DFT results

* A15 Zr3Au (Pm-3n): BLYP lattice constant a 5.601 Å; vs expt.: a = 5.486 Å (diffraction)
* Cs2AgBiBr6 (Fm-3m): PBEsol (remark: the highest polar mode's) TO phonon at Γ 145 cm⁻¹
* AlB2-type yttrium disilicide: r2SCAN volume 19 Å³ per atom; vs expt.: volume = 17.71 Å³/atom (diffraction)
* red bronze KMo3O9 (C2/m): optB88-vdW volume 14 Å³ per atom; vs expt.: volume = 13.59 Å³/atom (diffraction)
* gray elemental selenium: BLYP (remark: it relaxed far from the starting structure; of the electrons alone, at long wavelengths) refractive index 1.47, birefringence 0.723; vs expt.: refractive index = 2.737 (trigonal, single crystal, at 1150 nm, in the basal plane, 296 K), size of the birefringence = 1.04 (trigonal)
* spinel cadmium dichromium tetraoxide (Fd-3m): PBE+D3 highest phonon at Γ with LO-TO splitting 659 cm⁻¹
* gamma-CuTi-type ZrAg: r2SCAN+rVV10 lattice constant a 3.466 Å, lattice constant c 6.578 Å; vs expt.: a = 3.468, c = 6.603 Å (diffraction)
* tetragonal potassium azide (I4/mcm), r²SCAN-relaxed geometry: PBEsol (remark: on the structure from r²SCAN, of the electrons alone, at long wavelengths) refractive index 1.61, birefringence 0.235; vs expt.: size of the birefringence = 0.14 (at 589 nm, approximate value)
* cubic europium titanium oxide: revPBE lattice constant a 3.953 Å; vs expt.: a = 3.905 Å (cubic perovskite)
* cadmium telluromolybdate (P-421m): HSE06, corrected for spin-orbit coupling formation energy -1.5 eV per atom
* tin hexaselenohypodiphosphate (P21/c): PBEsol formation energy -0.2 eV per atom
* Gd1 H2 N1 O5 (P21): HSE06+D3 (remark: in its own antiferromagnetic order) magnetic moment 0.0 μB per atom
* tetragonal bismuthyl iodide (P4/nmm): PBE+D3 (remark: the highest of several in any direction) LO phonon at Γ 475 cm⁻¹
* RbAuI3 (C2/m): PBE formation energy -0.7 eV per atom
* kamiokite (Fe2Mo3O8): vdW-DF2 volume 12 Å³ per atom; vs expt.: volume = 11.20 Å³/atom (diffraction)
* cubic strontium difluoride: HSEsol static dielectric constant 7; vs expt.: static permittivity = 6.45 (single crystal, 300 K, at 8.5 GHz)